Calculated properties

| compound | space group | method | remark | result | expt. |
|---|---|---|---|---|---|
| monoclinic Na3YSc2Te6 | #12 | DFT-HSE06 | - | calculated lowest direct bandgap 2.32 eV; calculated band-gap energy (incl. SOC) 1.22 eV; calculated spin-orbit-corrected direct band-gap energy 2.00 eV | - |
| TaMnFeGa | F-43m | DFT-r2SCAN | - | magnetization M 1.24 μ_B/atom | - |
| cubic Ca6Sn2NSe | #225 | r2SCAN+rVV10 | metallic, and in good metals electrons carry most of the heat | K/G 1.59; longitudinal sound velocity vL 5.03 km/s; sound velocity vT (shear mode) 2.94 km/s; average speed of sound 3.26 km/s; Debye temperature (ΘD) 324 K; minimal lattice thermal conductivity (k_min) 0.68 W m⁻¹ K⁻¹ | - |
| tetragonal Mg14TiVO16 | #123 | DFT-HSE06 | - | calculated band gap 1.79 eV | - |
| orthorhombic In2VBr5 | #42 | r2SCAN+U+rVV10 | - | occupation n_5s per In atom 1.9; indium 5s band centre (filled states only, valence band top at zero) -2.37 eV; occupation n_5p per In atom 0.8; occupation n_3d per V atom 3.5; vanadium 3d band centre (filled states only, valence band top at zero) -1.95 eV; occupation n_4p per Br atom 5.4 | - |
| orthorhombic Fe6CoPt5 | #71 | DFT-r2SCAN | - | Vzz at the Co nucleus 1.39 ×10²¹ V/m²; Co quadrupolar asymmetry parameter ηQ 0.45; magnitude of CQ(Co) 14.1 MHz; highest pure quadrupole resonance frequency of cobalt 2.95 MHz | - |
| PdO2 | R-3m | r2SCAN+rVV10 | - | E_f -0.47 eV per atom | - |
| rhabdophane-type LaPO4 | - | DFT-r2SCAN | - | dE_g/dP 84.9 meV/GPa; calculated V(dE_g/dV) -8.18 eV; calculated direct band gap deformation potential ∂Eg,dir/∂ln V -8.16 eV; bulk modulus 96.4 GPa | LaPO4 (P21/c): bulk modulus 125 GPa (single crystal, high-pressure single-crystal X-ray diffraction) |
| monoclinic KNa2InCl4 | #10 | r2SCAN+rVV10 | - | magnitude of CQ(In) 33.4 MHz; highest pure quadrupole resonance frequency of indium 5.51 MHz | - |
| monoclinic ZnTi2Sn2O7 | #15 | r2SCAN+rVV10 | - | 46 component of the elastic stiffness tensor in Voigt notation 0.0 GPa | - |
| tetragonal YTa4C4 | #87 | DFT-r2SCAN | metallic, and in good metals electrons carry most of the heat | K/G 1.50; longitudinal sound velocity vL 6.08 km/s; sound velocity vT (shear mode) 3.61 km/s; average speed of sound 4.00 km/s; Debye temperature (ΘD) 505 K; minimal lattice thermal conductivity (k_min) 1.3 W m⁻¹ K⁻¹ | - |
| Li6AuSn | R-3m | DFT-r2SCAN | - | average Li Bader charge 0.85 e; average Au Bader charge -2.30 e; average Sn Bader charge -2.79 e | - |
| rhombohedral Sc4Co2Au | #166 | DFT-r2SCAN | - | N(EF) 0.50 per eV per atom | - |
| BaPdAuSb2 | P21/m | r2SCAN+rVV10 | - | E_f -0.80 eV per atom | - |
| MgNb4Pt5 | P4/mmm | DFT-r2SCAN | - | intraband plasma frequency 5.23 eV; root-mean-square Fermi velocity 6.39 ×10⁵ m/s; bulk resistivity × electron mean free path 12.4 ×10⁻¹⁶ Ω m²; smallest intraband plasma frequency 3.52 eV; maximum Drude plasma frequency 5.91 eV; electrical resistivity times electron mean free path (ρ·λ) for transport along the best axis 9.93 ×10⁻¹⁶ Ω m² | - |
| orthorhombic Sr4AlGe3 | #25 | DFT-r2SCAN | - | V/N 29.9 Å^3/atom | - |